With GW (G₀W₀@PBEsol), we obtain for cubic CaO$_3$Zr a calculated smallest direct gap of 5.401 eV.
With DFT (PBEsol), we obtain for Ni$_2$Pt (Immm, #71) a density of states within about 0.2 eV of the Fermi level of 1.476 states/eV per atom, a mean Fermi velocity of 2.682 10⁵ m/s, a spin polarisation near the Fermi level of -68.58 %, a largest spin moment on one atom of 0.690 μB, a Drude plasma energy (mean over directions) of 6.305 eV and a resistivity times mean free path, ρλ (mean over directions) of 5.171 10⁻¹⁶ Ω m².
Calculations on Ga$_4$InSb$_5$ (I$\bar{4}$m2, #119) with PET-OMAD-S+D3(BJ) (machine-learned potential) yield a volume of 29 Å³ per atom.
Calculations on corundum-type Mg$_4$O$_9$Ta$_2$ ((11$\bar{2}$0) biaxial strain, ε = -2.4%) with r2SCAN meta-GGA yield a lattice constant a of 5.082 Å, a lattice constant c of 13.69 Å, a density of 6.413 g/cm³, a mean distance to the nearest neighbour of 1.947 Å, a shortest distance from Ta to its first shell of neighbours of 1.892 Å and a longest distance from Ta to its first shell of neighbours of 2.114 Å. As measured, unstrained Mg4O9Ta2 (P-3c1) has a = 5.161, c = 14.043 Å.
With PET-OMAD-S (machine-learned potential), we obtain for rock-salt LaN (remark: without LO-TO splitting) a top optical phonon of 77 cm⁻¹.
Calculations on lacunar spinel AlS$_8$V$_4$ (F$\bar{4}$3m, #216) with WC yield a density of states within about 0.4 eV of the Fermi level of 0.495 states/eV per atom and a largest spin moment on one atom of 1.005 μB.
Calculations on L12 AlNi$_3$ with DFT (PBE) yield a density of states within about 0.2 eV of the Fermi level of 0.869 states/eV per atom, a mean Fermi velocity of 2.416 10⁵ m/s, a spin polarisation near the Fermi level of -38.71 % and a largest spin moment on one atom of 0.246 μB. As measured, it has an ordered moment of 0.075 μB (cubic Cu3Au type (L1_2), for Ni, magnetisation).
Calculations on α-cristobalite O$_2$Si with DFT (PBE) yield a bulk modulus of 15 GPa. In the lab, it shows a bulk modulus of 16.4 GPa (Hill average of Brillouin-scattering elastic constants).